DFT results

BaSrHfTiO6 (Pmmm) by PBE -> volume 13.5 Å³/atom
MgHfP2 (R-3m) by PBE -> density of states within about 0.2 eV of the Fermi level 0.171 states/eV per atom, mean Fermi velocity 5.731 10⁵ m/s
Li2GaAl3 (Pmmm) by PET-OMat-S (machine-learned potential) -> bulk modulus 45 GPa
C1b NiMnSb by PW91 -> density of states within about 0.2 eV of the Fermi level 0.270 states/eV per atom, mean Fermi velocity 7.545 10⁵ m/s, spin polarisation near the Fermi level 84.44 %, largest spin moment on one atom 3.761 μB; vs experiment: ordered moment = 3.85 μB (half-Heusler, for Mn, spin moment only, XMCD sum rules)
TiSiO4 (titanium orthosilicate) (F-43m), lattice fixed to that of GeSiO4 by AM05 -> computed band gap 4.45 eV
zinc-blende cadmium(II) selenide, under uniaxial strain of +3% in the [001] direction, other dimensions fixed by bond-order (force field) (remark: without LO-TO splitting) -> highest zone-center phonon frequency 219 cm-1; vs experiment: unstrained CdSe (zincblende, F-43m): zone-centre TO phonon = 169 cm⁻¹ (300 K)
jadeite (NaAlSi2O6) (C2/c), biaxial ε∥ = +1.5%, (001) plane by r2SCAN -> mean electron effective mass 0.44 m_e
Cu3VSeS3 (R3m), (0001) plane strained biaxially by +2.25%, remaining dimensions unchanged by r2SCAN -> energy relative to the unstrained cell 5.536 meV/atom, mean in-plane stress, positive in tension 2.102 GPa
TaP (tantalum monophosphide) (P-6m2) by r2SCAN -> volume 15.8 Å³/atom
RuPdCo2Ge4 (Pm) by RPBE -> computed band gap 0.00 eV
S (P3121) by PBE+D3 -> lowest optical phonon at the zone centre (negative if imaginary) 112.0 cm⁻¹
Sn2CGe (P-4m2) by optB88-vdW -> lowest optical phonon at the zone centre (negative if imaginary) 78.56 cm⁻¹
BaCaTi2O6 (P4/mmm), uniaxial strain ε = +1% along [001] by r²SCANh -> computed smallest direct gap 3.111 eV
TiNi2Al (Fm-3m) by RPBE -> bulk modulus 152 GPa
In3GaP4 (I-42m) by r2SCAN -> density of states within about 0.2 eV of the Fermi level 0.276 states/eV per atom
GaN (gallium mononitride) (P63/mmc) by rev-vdW-DF2 -> volume 15.8 Å³/atom; vs experiment: GaN (P63mc): volume = 11.52 Å³/atom (diffraction)
WVS4 (P-6m2), -0.5% uniaxial strain along [1-100] by PBE+D3(BJ) -> mean transverse strain 0.084 %
IrPtNi6Si8 (Pm) by PET-OMat-S (machine-learned potential) -> formation energy -0.53 eV/atom
Pt2Pd2GeSi3 (Pm), biaxial ε∥ = +2%, (001) plane by PBE -> density of states within about 0.2 eV of the Fermi level 0.246 states/eV per atom, energy relative to the unstrained cell 8.037 meV/atom, mean in-plane stress, positive in tension 4.033 GPa
Nb2WMoO8 (C2/m), (100) plane strained biaxially by +2.4%, remaining dimensions unchanged by PBE -> net magnetic moment 0.09 μB/atom
cubic perovskite lanthanum aluminium oxide, under uniaxial strain of +3% in the [110] direction, other dimensions fixed by PBEsol -> mean distance to the nearest neighbour 2.053 Å, shortest distance from La to its first shell of neighbours 2.667 Å, longest distance from La to its first shell of neighbours 2.747 Å
Bi2Sb2As3Br3 (Cm), uniaxial strain ε = -3.6% along [010] by PBE+D3(BJ) -> computed band gap 0.00 eV
spinel ZnCr2Se4, uniaxial strain ε = -2.4% along [111] by PBE -> volume 21.0 Å³/atom
Na2NiCl4 (I41/amd), AFM, alternating (001) planes by r2SCAN -> largest spin moment on one atom 1.562 μB, energy relative to the ferromagnetic start 3.92 meV per Ni atom
AlB3N3P (P3m1) by r²SCAN+rVV10 -> density of states within about 0.2 eV of the Fermi level 0.093 states/eV per atom
CoCu3Al3 (Imm2), +1.5% biaxial strain in the (100) plane by PBE -> density of states within about 0.2 eV of the Fermi level 0.386 states/eV per atom
LiSbO2 (R-3m) by MS2 (remark: doubtful: it includes the strain energy of another functional's geometry) -> formation energy -1.32 eV/atom
rutile VO2 (P42/mnm) by PBEsol -> density of states within about 0.2 eV of the Fermi level 0.502 states/eV per atom, spin polarisation near the Fermi level 82.85 %, largest spin moment on one atom 1.014 μB
Sr2TiSnO6 (P4/mmm), at 9 GPa by PBEsol -> volume 12.0 Å³/atom
tetragonal caesium superoxide, biaxial ε∥ = +1%, (001) plane by LDA -> volume 21.3 Å³/atom; vs experiment: unstrained CsO2 (I4/mmm): volume = 24.55 Å³/atom (diffraction)
B2 PdAl (Pm-3m), at 20 GPa by PBEsol -> volume 13.0 Å³/atom
MnB3O6 (Ibam) by r2SCAN -> net magnetic moment 0.40 μB/atom